Computed values

Fe3Sn in P63/mmc (+0.5% biaxial strain in the (10-10) plane) was studied in GGA-PBEsol, where its density of electronic states g(E) within roughly 0.2 eV on either side of the Fermi level equals 0.654 states/eV per atom, its spin polarization ratio near the Fermi energy equals -7.58 %, its maximum atom-resolved spin moment equals 2.253 μ_B, its strain energy equals 0.537 meV/atom and its mean biaxial stress (tension positive) equals 1.324 GPa. Experiment gives unstrained Fe3Sn (P63/mmc) an ordered moment of 2.27 μB (single crystal, for Fe, 2 K, SQUID saturation magnetisation per Fe). Within mBEEF, Al1 Cu6 Ni1 in P4/mmm is found to have a density of electronic states g(E) within roughly 0.2 eV on either side of the Fermi level of 0.403 states/eV per atom. Within r²SCAN, Mo1 Te4 V2 in C2/m (remark: doubtful) is found to have a density of electronic states g(E) within roughly 0.2 eV on either side of the Fermi level of 0.467 states/eV per atom, a spin polarization ratio near the Fermi energy of 58.15 % and a maximum atom-resolved spin moment of 2.086 μ_B. Lu2SbO2 in I4/mmm was studied in r²SCAN, where its density of electronic states g(E) within roughly 0.2 eV on either side of the Fermi level equals 0.118 states/eV per atom.